DFT results

tetragonal Ca5PdAg4(101) [P4/mmm] (7.1 Å thick film) was studied in HISS (remark: doubtful: it includes the strain energy of another functional's geometry), where its surface energy σ equals 0.7 J/m².
A neutral Sb vacancy (site 3 of 10) in InAl9Sb10 [P1] (40-atom cell, from the pure elements) was studied in LDA (remark: doubtful: it includes the strain energy of another functional's geometry), where its defect formation enthalpy ΔH_f equals 3.6 eV.
Within GGA-PBEsol, S substituting for Te (site 1 of 2) in La8PtAs3Te4 [R-3m] (1 in 8) is found to have a density of states within about 0.4 eV of the Fermi energy of 0.578 states/eV per atom.
monoclinic Li2NbO3 [C2/m] was studied in HSE, where its calculated widest band gap in the vicinity of the Fermi level equals 2.416 eV and its calculated E_LUMO − E_HOMO equals 1.662 eV.
Neutral V_Li (site 1 of 4) in rhombohedral Li4CuCl5 [R3m] (40-atom supercell) was studied in LDA (remark: doubtful: the moment doesn't fit the electron count, so bands are partly filled on this k-mesh), where its total magnetization of the cell equals 0.548 Bohr magnetons and its highest spin moment of any atom equals 0.109 Bohr magnetons.
Within HSE, SrPtO3 [R-3] is found to have a calculated band gap of 3.1 eV.
Within r²SCAN+SOC, As_Ge (next to 4 Ir and 2 Pt) in monoclinic Ir3PtGe4 [Pm] (1-in-16 replacement) is found to have a density of states within about 0.4 eV of the Fermi energy of 0.309 states/eV per atom.
B_C (site 3 of 5) in rhombohedral WTi2Si2C5 [R3m] (1-in-20 replacement) was studied in r²SCAN+SOC (remark: doubtful: it includes the strain energy of another functional's geometry), where its substitutional energy equals 2.0 eV.
Within MACE-MPA-0 (machine-learned potential), tetragonal Au4Ag5(110) [I4/mmm] (12.2 Å thick film) is found to have a surface energy σ of 0.8 J/m².
Within HSE, tetragonal YPt2GaGe [P4/nmm] (remark: doubtful: it includes the strain energy of another functional's geometry) is found to have a ΔH_f of -1.1 eV atom⁻¹.
The (110) surface of Hf3MnN [Cmcm] (9.3 Å film) was studied in r²SCAN (remark: doubtful), where its calculated band gap equals 0.0 eV.
Within HSE, C_N (site 8 of 8) in monoclinic ScIn3Ga4N8 [Pm] (1-in-16 replacement) (remark: doubtful: it includes the strain energy of another functional's geometry) is found to have a substitutional energy of 3.6 eV.
hexagonal LaPd2Al3 [P6/mmm] was studied in r²SCAN, where its a-axis length equals 5.501 Å and its c equals 4.249 Å. In experiments on LaPd2Al3 (P6/mmm), a = 5.508, c = 4.227 Å (diffraction).
tetragonal Zr10AlSnSb4 [I422] was studied in r²SCAN, where its ΔH_f equals -0.8 eV atom⁻¹.
Si substituting for Ge in Zr4AuGe [P4/mcc] (1 in 4) was studied in r²SCAN, where its a-axis length equals 6.704 Å, its c equals 5.491 Å, its mean dopant–neighbour distance over the 10 closest atoms equals 2.811 Å and its ΔV_atom/V_atom equals -0.435 %.
orthorhombic NbCoCu [Amm2] was studied in GGA-PBEsol, where its density of states within about 0.4 eV of the Fermi energy equals 1.258 states/eV per atom, its degree of spin polarisation around E_F equals -4.09 % and its highest spin moment of any atom equals 0.670 Bohr magnetons.
tetragonal Pt4Ag5 [I4/mmm] was studied in GGA-PBEsol, where its ΔH_f equals 0.0 eV atom⁻¹.
rock-salt LaTe [Fm-3m] was studied in GGA-PBEsol, where its density of states within about 0.4 eV of the Fermi energy equals 0.655 states/eV per atom, its G_H equals 23.29 GPa, its Young's modulus (Voigt–Reuss–Hill average) equals 62.18 GPa, its elastic stiffness c11 equals 162.3 GPa, its elastic stiffness c12 equals 13.02 GPa and its elastic stiffness c44 equals 7.75 GPa.
Within r²SCAN+rVV10, S_O (site 3 of 3) in triclinic Y3BiO3 [P-1] (1-in-12 replacement) is found to have a calculated widest band gap in the vicinity of the Fermi level of 0.464 eV and a calculated E_LUMO − E_HOMO of 0.464 eV.
Within r²SCAN, Ag_Au in hexagonal BaAuCu [P-6m2] (1-in-8 replacement) is found to have an a-axis length of 4.543 Å, a c of 4.469 Å, a mean dopant–neighbour distance over the 3 closest atoms of 2.640 Å and a ΔV_atom/V_atom of 0.339 %.
Pb_Ag in cubic CaYAgCu [F-43m] (1-in-8 replacement) was studied in LDA (remark: doubtful: it includes the strain energy of another functional's geometry), where its substitutional energy equals -0.7 eV.
trigonal PdPtSb2(10-10) [P-3m1] (10.7 Å thick film) was studied in GGA-PBEsol, where its surface energy σ equals 0.8 J/m².
orthorhombic Cs4Mg2Pb2AsP3 [Fmm2] was studied in r²SCAN, where its ΔH_f equals -0.4 eV atom⁻¹.
tetragonal Ti2Te(110) [I4/mmm] (12.3 Å thick film) was studied in HISS, where its density of states within about 0.2 eV of the Fermi energy equals 0.484 states/eV per atom.
monoclinic CdHgZnSe3(010) [Cm] (10.5 Å thick film) was studied in optB86b-vdW (remark: doubtful: it includes the strain energy of another functional's geometry), where its surface energy σ equals 0.4 J/m².
Neutral Zr_Mn in monoclinic Na2MnZrSe4 [P2/m] (32-atom supercell) was studied in r²SCAN (remark: not the ground state; doubtful: the moment doesn't fit the electron count, so bands are partly filled on this k-mesh), where its total magnetization of the cell equals 13.29 Bohr magnetons and its highest spin moment of any atom equals 4.539 Bohr magnetons.
monoclinic Zr4Ir4Si3Ge [Pm] was studied in SevenNet-0 (machine-learned potential), where its transverse acoustic velocity v_T in polycrystalline form equals 1.989 km s⁻¹ and its θ_D from elastic constants equals 262.6 K.
Nb substituting for Mo (14-fold site) in Mo3Cr [P4/mmm] (1 in 24) was studied in r²SCAN, where its substitutional energy equals -0.3 eV.
Within HSE, hexagonal ZrTa2NbN4(11-20) [P-6m2] (4.5 Å thick film) is found to have a density of states within about 0.2 eV of the Fermi energy of 0.478 states/eV per atom.
Within GGA-PBEsol, a (100)-oriented film of Na3CrO4 (around 10 Å in thickness, indices relative to the ordered structure's axes) is found to have a net magnetic moment μ of 0.1 Bohr magnetons per atom.
triclinic V3W3Mo [P-1] was studied in r²SCAN, where its density of states within about 0.4 eV of the Fermi energy equals 0.710 states/eV per atom.
Within HSE, tetragonal Mg4Rh5Zn [P4/mmm] (remark: doubtful: it includes the strain energy of another functional's geometry) is found to have a ΔH_f of -0.6 eV atom⁻¹.